r²SCAN run on anticotunnite Li2O, +2.4% biaxial strain in the (001) plane finished: lowest ω_opt(Γ) (< 0 if imaginary) = 152.8 cm-1, relative permittivity ε_r (electronic contribution, averaged over directions) = 2.876, n_∞ (orientational average) = 1.696 [observed: unstrained Li2O (Fm-3m): electronic permittivity = 2.68 (infrared reflectivity), refractive index = 1.64 (at 590 nm)]
SevenNet-l3i5 (machine-learned potential) run on RbBrF2 [R-3m] (remark: doubtful: it relaxed to a cell whose proportions differ from the given one's by over 8%) finished: lowest ω_opt(Γ) (< 0 if imaginary) = 56.15 cm-1
r²SCAN run on ordered AlAs0.5Sb0.5 [P-4m2], +2.4% biaxial strain in the (001) plane, other dimensions held finished: lowest ω_opt(Γ) (< 0 if imaginary) = 91.41 cm-1
GGA-PBEsol run on intermetallic NiCuAl2 [R3m] finished: lowest ω_opt(Γ) (< 0 if imaginary) = 102.3 cm-1